Na₂P₂O₃S₃ in P1 was studied in r2SCAN+rVV10, where its formation energy equals -1.52 eV per atom.

Within r2SCAN, Li₂BaGeO₄ in P3₁21 is found to have a formation energy of -2.39 eV per atom.

Within r2SCAN, MgTi₄InC₂ in P-6m2 is found to have a formation energy of -0.65 eV per atom.

Sr₂SnSe₄ in Fd-3m was studied in r2SCAN+rVV10, where its formation energy equals -1.40 eV per atom.

Experimentally, SnO (P4/nmm) has a formation enthalpy of -285.8 kJ/mol (298 K, Barin thermochemical tables). Within vdW-DF3-opt2, alpha-SnO is found to have a formation energy of -1.43 eV per atom.

Within r2SCAN, Mg₂TlGa in Fm-3m is found to have a formation energy of -0.04 eV per atom.

Within r2SCAN, CaAuSb in P63mc is found to have a formation energy of -0.92 eV per atom.

Within r2SCAN+D4, As₂Te₂S in R-3m is found to have a formation energy of -0.03 eV per atom.

Within PBEsol, BaThSb₂Se₂ in Pm is found to have a formation energy of -1.36 eV per atom.

Within r2SCAN, Li2IrF in R-3m is found to have a formation energy of -1.67 eV per atom.

Cs2PtO in P-3m1 was studied in HSE06, where its formation energy equals -0.53 eV per atom.

ScAl₃C₃ in R3m was studied in r2SCAN+rVV10, where its formation energy equals -0.48 eV per atom.